First-principles data

[PBEsol] CsLiCu2Br4 (I222), +1% uniaxial strain along [100]: volume per atom = 31.0 Å³/atom
[HSE06] FeCo2Ga (Fm-3m): volume per atom = 12.2 Å³/atom [experiment: volume 11.80 Å³/atom (diffraction)]
[HSE06] SrAg2SiS3Se (P1): volume per atom = 23.0 Å³/atom
[PBEsol] hexagonal LuRh3B2 (P6/mmm): volume per atom = 12.7 Å³/atom
[r2SCAN] orthorhombic Cd6SeTe5 (Pmm2): volume per atom = 34.1 Å³/atom
[PET-OMAD-S (machine-learned potential)] orthorhombic Ti2NbAl2 (Amm2): volume per atom = 16.2 Å³/atom
[TM] SrNi2As2 (P-3m1): volume per atom = 18.8 Å³/atom
[HSE12s+SOC] AgIr7 (P4/mmm), -1% biaxial strain in the (110) plane: volume per atom = 14.2 Å³/atom
[r2SCAN+SOC] Tl2SCl4IBr (I4mm): volume per atom = 28.9 Å³/atom
[HISS] tetragonal NaAgMgSiTe4 (I-4): volume per atom = 32.7 Å³/atom
[HSE12s] monoclinic VTaGe4 (C2/m), pressure: 20 GPa: volume per atom = 13.7 Å³/atom
[optB88-vdW] Ta5Ru (Cmmm): volume per atom = 17.3 Å³/atom